Simulation summary

Compound & Space group & Functional & Result & observed \\
\hline
silicon disulfide & P21/c, monoclinic & HSE & calculated least direct gap 4.29 eV & - \\
La2ZnNiS6 & P21/c, monoclinic & r2SCAN+rVV10 & calculated least direct gap 0.42 eV & - \\
ordered Sr0.5Ca1.5MgIrO6 & Pn-3, cubic & HSE & calculated least direct gap 1.52 eV & - \\
MgVO2 & R-3m & r2SCANh & calculated least direct gap 3.35 eV; density 4.67 g/cm³ & - \\
CaZn3S4 & Pmn21, orthorhombic & r²SCAN & calculated least direct gap 2.63 eV & - \\
FeSbO3 & Cmc21, orthorhombic & r2SCAN+U & calculated least direct gap 2.42 eV & - \\
Sc4CS4 & C2/m, monoclinic & r²SCAN & calculated least direct gap 1.32 eV & - \\
Cs2LaF5 & Cmcm, orthorhombic & PBE0 & calculated least direct gap 8.96 eV; density 4.43 g/cm³; energy above competing phases 11 meV/atom & - \\
Be4Ni3Al5O16 & C2/m, monoclinic & HSE & calculated least direct gap 2.21 eV; density 4.38 g/cm³; energy above competing phases 95 meV/atom & - \\
SnSb2O7 & P21/c, monoclinic & r2SCAN+rVV10 & calculated least direct gap 1.41 eV & - \\
VTcO4 & I41md, tetragonal & r2SCANh & calculated least direct gap 1.26 eV; density 5.69 g/cm³; energy above competing phases -4 meV/atom & - \\
ZnPt3O4 & Cmmm, orthorhombic & HSE & calculated least direct gap 0.86 eV & - \\
In2Sn2S5 & Pmmn, orthorhombic & r2SCAN+rVV10 & calculated least direct gap 1.28 eV & - \\
BaMn2Te2S & Pmmn, orthorhombic & HSE & calculated least direct gap 2.96 eV; calculated band gap with spin-orbit coupling 2.85 eV & - \\
BeMnO2 & Pna21 & HSE & calculated least direct gap 4.27 eV; density 4.20 g/cm³; energy above competing phases 52 meV/atom & - \\
ferrous orthosilicate & Fddd, orthorhombic & HSE & calculated least direct gap 2.39 eV & - \\
RhIr2S4 & Fd-3m, cubic & HSE & calculated least direct gap 0.80 eV & - \\
InTe & P63/mmc & r2SCAN+rVV10 & calculated least direct gap 0.81 eV & InTe (P63/mmc): band gap 2.1 eV (film, 1 layer, scanning tunnelling spectroscopy) \\
Rb2KZrTeBrF4 & I4mm, tetragonal & HSE & calculated least direct gap 4.11 eV; calculated band gap with spin-orbit coupling 3.79 eV & - \\
Y2MoO5 & P-1, triclinic & r²SCAN & calculated least direct gap 0.42 eV & - \\
Cs3MgInSn3 & Pnma, orthorhombic & HSE & calculated least direct gap 0.94 eV; calculated band gap with spin-orbit coupling 0.89 eV & - \\
cuprous ferrite & P41212, tetragonal & HSE & calculated least direct gap 3.01 eV; density 4.58 g/cm³; energy above competing phases 84 meV/atom & CuFeO2 (delafossite, R-3m): density 5.41 g/cm³ (natural mineral) \\
Pb2PoS & R-3m, rhombohedral & HSE & calculated least direct gap 0.73 eV & - \\
Cs4AuSn3 & I-4 & HSE & calculated least direct gap 1.48 eV; calculated band gap with spin-orbit coupling 1.43 eV & - \\
TiMo6Se8 & P-1, triclinic & r²SCAN & calculated least direct gap 0.15 eV & - \\
ScNbF7 & P21, monoclinic & HSE06+D3 & calculated least direct gap 3.00 eV; density 3.98 g/cm³ & - \\
AuHfTiO5 & P-1 & HSE & calculated least direct gap 1.44 eV; density 8.15 g/cm³ & - \\
SrTcO3 & Cmc21, orthorhombic & HSE & calculated least direct gap 2.95 eV; density 6.18 g/cm³; energy above competing phases 23 meV/atom & - \\
rhombohedral scandium trifluoride & R-3c, rhombohedral & r2SCAN+U+rVV10 & calculated least direct gap 7.44 eV & - \\
trilithium phosphate & P-43n, cubic & HSE & calculated least direct gap 7.49 eV & Li3PO4 (Pnma): optical gap 8.16 eV (single crystal, 293 K, optical absorption edge at K = 100 cm-1) \\
GeS2 & Cc & r2SCAN+rVV10 & calculated least direct gap 2.43 eV & - \\
In3As4Br9 & R3m, rhombohedral & HSE & calculated least direct gap 1.69 eV; calculated band gap with spin-orbit coupling 1.70 eV & - \\